When an As_Si center (next to 6 Co, 1 Fe and 6 Si) in rhombohedral FeCo3Si4 in R3 (1 in 16) is calculated with PBEsol+DMFT, the largest long-lived d-shell local moment in the paramagnetic state is 0.377 Bohr magnetons and the largest instantaneous d-shell magnetic moment is 1.657 Bohr magnetons. When a V_Au (q = 0) center in orthorhombic NaAuO2 in Cmcm (48-atom cell) is calculated with DFT (r2SCAN), the net spin magnetic moment per cell is 3 Bohr magnetons and the largest atomic spin magnetic moment is 0.420 Bohr magnetons. We ran GFN1-xTB (tight binding) on tetragonal Ag4Cl2IBr in I-4 and found that its electron band mass is 0.69 m_0. We ran DFT (PBEsol) on the (10-10) surface of InNiF6 in R-3 (7.3 Å film) and found that its magnetization M is 0.22 Bohr magnetons per atom. When Ga substituting for Fe in Cs4FeO3 in P-1 (1 in 4) is calculated with DFT (r2SCAN), the net spin magnetic moment per cell is 13 Bohr magnetons and the largest atomic spin magnetic moment is 3.275 Bohr magnetons. When an Y_Ba center in rhombohedral BaCu in R-3m (1 in 14) is calculated with DFT (r2SCAN), the substitution energy is 0.20 eV. When monoclinic LaVO4 in P21/c is calculated with AM05, the theoretical max. energy gap near E_F is 3.550 eV and the theoretical E_gap (HOMO-LUMO) is 3.550 eV. Experiment gives LaVO4 (P21/c) a band gap of 3.5 eV (monoclinic monazite, powder). When the (100) surface of VNbO4 in P-421m (7.0 Å film) is calculated with vdW-DF, the largest atomic spin magnetic moment is 1.612 Bohr magnetons. We ran hybrid DFT (HSE06) on NaInSi2O6 pyroxene and found that its theoretical minimum direct energy gap is 5.700 eV. We ran DFT (r2SCAN) on the (100) tetragonal TaNb4Ge3 surface in I4/mcm (10.1 Å film) and found that its avg. NN distance r_NN is 2.638 Å, its film thickness t from the outermost nuclear positions is 9.186 Å and its minimum interatomic distance is 2.580 Å. We ran DFT (PBEsol) on the (11-20) surface of Mg3Hf2 in R-3m (11.1 Å film) and found that its surface formation energy is 1.32 J/m². We ran hybrid DFT (HSE06) on a film, in (100) orientation, of BaCdBiF (about 9 Å thick (on the ordered crystal's own axes), with Sb for the outermost Bi) and found that its electron affinity χ is 2.04 eV.